Compound & Symmetry & Case & Functional & Remark & Result & observed \\
\hline
trigonal Al3GaSb4 & P3m1 & Cd_Ga, 1 out of 4 & r2SCAN & - & energy of substitution 0.70 eV & - \\
MoAl4 & P1 & Cd substituting for Al (site 2 of 7), 1 in 24 & r2SCAN & - & density of states within about 0.4 eV of the Fermi energy 0.378 states/eV per atom & - \\
AlB2-type TaB2 & P6/mmm & (10-11) surface, 12.4 Å film & HSE06 & doubtful: it includes the strain energy of another functional's geometry & surface energy 1.62 J/m2 & - \\
monoclinic AgCaSr (110) & C2/m & film thickness 4.0 Å & HSE06 & - & density of states within about 0.2 eV of the Fermi energy 0.759 states/eV per atom & - \\
orthorhombic CoNbAs (010) & Pnma & film thickness 7.4 Å & vdW-DF2 & - & work function 4.65 eV & - \\
monoclinic dilead molybdate & C2/m & H_O (site 3 of 4), 1 out of 20 & PBEsol+DMFT & - & largest persistent d-electron local moment in the paramagnet 0.848 μ_B; largest instantaneous d-electron local moment 1.698 μ_B & - \\
trigonal AlIn2PAs2 (10-10) & P-3m1 & film thickness 10.0 Å & PBEsol & - & work function 4.41 eV & - \\
tetragonal Fe5VTi4 (110) & P4/mmm & film thickness 8.2 Å & r2SCAN & doubtful & work function 4.51 eV & - \\
monoclinic HfBi2FeO6 & P2_1/c & Sn_Bi, 1 out of 8 & HSE06 & doubtful: the result may owe much to the strain of another method's geometry & calculated largest Eg near the Fermi energy 0.827 eV; calculated energy of the lowest unoccupied state relative to the highest occupied state 0.431 eV & - \\
Pb2SeTe & I41/amd & (100) surface, 15.7 Å film & HISS+SOC & - & calculated Eg^dir 0.334 eV & bulk PbSe0.5Te0.5 (alloy, Fm-3m): band gap = 0.3 eV (300 K, optical gap) \\
monoclinic Zn2Cd3Se2Te3 & Cm & Hg_Cd (next to 4 Se), 1 out of 9 & GW (G0W0 from r²SCAN) & - & calculated largest Eg near the Fermi energy 1.183 eV; calculated energy of the lowest unoccupied state relative to the highest occupied state 1.183 eV & - \\
trigonal In3Al2ScN6 & P31m & - & WC & doubtful: it includes the strain energy of another functional's geometry & heat of formation -0.74 eV/atom & - \\
tetragonal RuBaP & P4/nmm & - & vdW-DF2 & - & C33 38.52 GPa; C44 6.46 GPa; Poisson's ratio (Voigt–Reuss–Hill average) 0.272 & - \\
monoclinic SnGe4C (010) & Cm & film thickness 5.7 Å & PBEsol & - & density of states within about 0.2 eV of the Fermi energy 0.505 states/eV per atom & - \\
orthorhombic IrV2Ti (110) & Ama2 & film thickness 7.8 Å & r²SCAN+SOC & - & density of states within about 0.2 eV of the Fermi energy 1.153 states/eV per atom & - \\
ScSe2 & - & sheet & HSE06 & - & electron affinity χ 4.08 eV & - \\